Simulation summary

Crystal; Symmetry; Functional; Remark; Result; measured
Heusler LiPd2Ge; Fm-3m; r2SCAN0; -; unit cell dimension a 5.988 Å; a = 6.008 Å (Heusler L21, 300 K, powder XRD)
LuNaS2; R-3m, rhombohedral; r2SCAN0; -; "unit cell dimension a 3.890 Å; c-axis length 19.799 Å"; a = 3.887, c = 19.706 Å (293 K, diffraction)
B2 YRh; Pm-3m; PBEsol; -; unit cell dimension a 3.383 Å; a = 3.41 Å (CsCl type, 298 K)
NiPS3; C2/m, monoclinic; LAK; -; "unit cell dimension a 5.923 Å; unit-cell edge length b 10.260 Å; c-axis length 6.874 Å; angle between the a and c axes 106.98 degrees"; a = 5.812 Å (on the paper's own axes)
rock-salt HfC; -; vdW-DF-cx; -; unit cell dimension a 4.621 Å; a = 4.641 Å
MgCaSiO4 olivine; -; AM05; -; "unit cell dimension a 11.124 Å; unit-cell edge length b 6.368 Å; c-axis length 4.830 Å"; a = 11.11, b = 6.389, c = 4.828 Å (diffraction, on the paper's own axes)
rock-salt LaTe; Fm-3m, cubic; PBE+D3; -; unit cell dimension a 6.403 Å; a = 6.43 Å (NaCl structure, X-ray powder diffraction)
Ba2V2Te2O11; P21/m; r2SCAN; -; "unit cell dimension a 7.522 Å; unit-cell edge length b 7.675 Å"; -
Mo5Ge3; P63/mcm, hexagonal; OFR2; -; "unit cell dimension a 7.384 Å; c-axis length 5.092 Å"; -
kesterite ZnCu2GeS4; I-4, tetragonal; vdW-DF-cx; -; "unit cell dimension a 5.295 Å; c-axis length 10.515 Å"; a = 5.342, c = 10.51 Å (X-ray diffraction)
antifluorite Li2Te; Fm-3m, cubic; vdW-DF2; -; unit cell dimension a 6.629 Å; a = 6.517 Å
beta-Ga2Se3; Cc, monoclinic; HSE06; -; "unit cell dimension a 6.743 Å; unit-cell edge length b 11.884 Å; c-axis length 6.703 Å; angle between the a and c axes 108.60 degrees"; a = 6.661, b = 11.652, c = 6.649 Å (X-ray powder diffraction, on the paper's own axes)
InKS2; C2/c, monoclinic; rVV10; -; "unit cell dimension a 11.102 Å; unit-cell edge length b 11.102 Å; c-axis length 15.032 Å; angle between the a and c axes 100.73 degrees"; -
FeB-type NiY; -; BLYP; -; "unit cell dimension a 7.180 Å; unit-cell edge length b 4.236 Å; c-axis length 5.513 Å"; a = 7.12 Å (single crystal, single-crystal rotation and Weissenberg X-ray photographs, on the paper's own axes)
In2BaO4; P21/c, monoclinic; revPBE; -; "unit cell dimension a 10.644 Å; unit-cell edge length b 5.958 Å; c-axis length 14.792 Å; angle between the a and c axes 110.34 degrees"; -
cubic GeTe; Fm-3m, cubic; HSEsol; -; unit cell dimension a 5.894 Å; a = 6.02 Å (cubic)
green phase CuDy2BaO5; -; HSE06; -; "unit cell dimension a 12.139 Å; unit-cell edge length b 5.648 Å; c-axis length 7.153 Å"; a = 12.248, b = 5.66, c = 7.173 Å (diffraction, on the paper's own axes)
zincochromite (Cr2ZnO4); -; revTPSS; -; unit cell dimension a 8.339 Å; a = 8.317 Å (cubic spinel, powder, 300 K, X-ray diffraction)
In3Pd2; P-3m1, trigonal; r2SCAN+D4; -; "unit cell dimension a 4.546 Å; c-axis length 5.522 Å"; a = 4.53, c = 5.5 Å (D5_13 type)
AlTa4C3 MAX phase; -; B3LYP; -; "unit cell dimension a 3.111 Å; c-axis length 24.723 Å"; a = 3.1, c = 24.1 Å (α)
CaTa4O11; P6322; MS2; -; "unit cell dimension a 6.208 Å; c-axis length 12.284 Å"; a = 6.217, c = 12.271 Å (X-ray diffraction)
B2 GaNi; Pm-3m, cubic; r2SCAN+D4; -; unit cell dimension a 2.867 Å; a = 2.879 Å (β, CsCl type)
AsSeI; P21/c, monoclinic; r2SCAN; -; "unit cell dimension a 9.279 Å; unit-cell edge length b 4.262 Å; c-axis length 13.450 Å"; -
SnCsI3; Pnma, orthorhombic; SCAN; it relaxed far from the starting structure; "unit cell dimension a 8.854 Å; unit-cell edge length b 12.401 Å; c-axis length 8.525 Å"; a = 10.35, b = 4.763, c = 17.684 Å (300 K, diffraction, on the paper's own axes)